alpha-molybdenum monoboride, under biaxial strain of +3% in the (100) plane by DFT (PBEsol) -> volume 11 Å³/atom; vs experiment: unstrained MoB (I41/amd): volume = 10.23 Å³/atom (diffraction)
2H-SiC (P63mc), +0.75% biaxial strain in the (0001) plane by DFT (PBEsol) -> energy relative to the unstrained cell 2.024 meV/atom, mean in-plane stress, positive in tension 4.385 GPa